[HSE06+D3] C12H12N2Te2 in P-1, at 2 GPa: mean atomic volume = 10.2 Å³/atom [experiment: C12H12N2Te2 (P-1) at ambient pressure: volume 11.63 Å³/atom (93 K, diffraction)]
[r2SCAN] Mn2HfTeO8 in Cmmm, No. 65, ferromagnetic (remark: doubtful: it relaxed to a cell whose proportions differ from the given one's by over 8%): magnetization M = 0.67 Bohr magnetons per atom
[HSE06] Hf5Cd4Al in P4/mmm, No. 123, +1% (001) biaxial strain: calculated band-gap energy = 0.00 eV
[r2SCAN] PuRh3 in Pm-3m, +1.2% biaxial strain in the (111) plane: softest optical mode frequency at q = 0 (negative if unstable) = 122.9 cm-1
[HSE06] VMo3SSe7 in P3m1, No. 156: highest spin moment of any atom = 1.347 μ_B
[HSE06] FeCu12In3 in P4/mmm, +4.5% uniaxial strain along [100]: calculated band-gap energy = 0.00 eV
[r2SCAN+rVV10] PtSCl2 in P-1, -1.2% biaxial strain in the (100) plane: mean atomic volume = 22.5 Å³/atom
[PBEsol] gamma′-TiCo3, +1.5% axial strain in the [111] direction: Fermi-surface average of v_F = 2.313 10⁵ m/s, highest spin moment of any atom = 1.018 μ_B, ΔE vs. the undeformed cell = 2.191 meV atom⁻¹, tension-positive uniaxial stress = 4.643 GPa